With r2SCAN, we obtain for Co6W7 in R-3m ((10-10) biaxial strain, ε = -2.4%) a volume of 12.7 Å^3/atom.

With r2SCAN, we obtain for Al5AsGa2P6 in R3m (2 GPa) a volume of 20.3 Å^3/atom.

With PBEsol, we obtain for HgS5SeZn5 in P3m1 a volume of 20.7 Å^3/atom.

With r2SCAN+rVV10, we obtain for ordered Tl2S0.5Se0.5 in C2/m ((010) biaxial strain, ε = -2.4%) a volume of 29.9 Å^3/atom.

With PET-OMat-S (machine-learned potential), we obtain for Be12V in I4/mmm a volume of 8.3 Å^3/atom.

Calculations on As2SSe2 in C2/m (1 GPa) with vdW-DF-cx yield a volume of 22.6 Å^3/atom.

In experiments on C2H6N10O2 (P-1), the volume is 8.77 Å³/atom (298 K, diffraction). With rVV10, we obtain for C2H6N10O2 in P-1 a volume of 8.8 Å^3/atom.

Calculations on Co2Ir2Mo3Ta in Fmm2 with r2SCAN yield a volume of 14.1 Å^3/atom.

With PET-OMat-S (machine-learned potential), we obtain for As4Y3 in I-43d a volume of 22.9 Å^3/atom.

With HSE06, we obtain for LiMgNaSe4Zr in P2/m (-0.5% uniaxial strain parallel to [100]) a volume of 21.8 Å^3/atom.

Calculations on HfNi3PdSb4Zr2 in Pm ((001) biaxial strain, ε = -1.6%) with r2SCAN yield a volume of 19.0 Å^3/atom.

With HSE06, we obtain for Ag2CaSe4Sn in I-42m a volume of 29.6 Å^3/atom.

Calculations on ordered Zn0.5Cd0.5S0.25Se0.25Te0.5 in Amm2 ((001) biaxial strain, ε = -2.4%) with PBEsol yield a volume of 26.6 Å^3/atom.

Calculations on NiAgCuAl in Pmmm (+2% biaxial strain in the (001) plane) with PET-MAD-S 1.6 (machine-learned potential) yield a volume of 13.4 Å^3/atom.

With r2SCAN+rVV10, we obtain for Al7As3N2P2 in Cm a volume of 17.7 Å^3/atom.

As measured, C16H8F6O6S2 (P-1) at ambient pressure has a volume of 11.34 Å³/atom (100 K, diffraction). Calculations on C16H8F6O6S2 in P-1 (at 1.5 GPa) with PET-OMAD-S+D3(BJ) (machine-learned potential) yield a volume of 10.1 Å^3/atom.

Calculations on C3ClN in P21/m (at 3 GPa) with HSE06+D3 yield a volume of 15.2 Å^3/atom.

With PBEsol, we obtain for C8HfMo2TaZr4 in C2/m ((001) biaxial strain, ε = -2%) a volume of 11.4 Å^3/atom.

With CHGNet 0.3.0 (machine-learned potential), we obtain for GeMn2 in P63/mmc a volume of 13.0 Å^3/atom.

With r2SCAN, we obtain for Hf10Si6C in P-31m a volume of 17.2 Å^3/atom.

With HSE06, we obtain for La2Rh4FeAs3 in P-4m2 a volume of 18.0 Å^3/atom.

Calculations on Cl2ILi in P63/mmc (2 GPa) with vdW-DF-cx yield a volume of 24.4 Å^3/atom.

Calculations on Zn3S2Se in P63mc with SevenNet-l3i5 (machine-learned potential) yield a volume of 21.4 Å^3/atom.

Calculations on LiRuSe3 in R-3 with r2SCAN yield a volume of 19.8 Å^3/atom.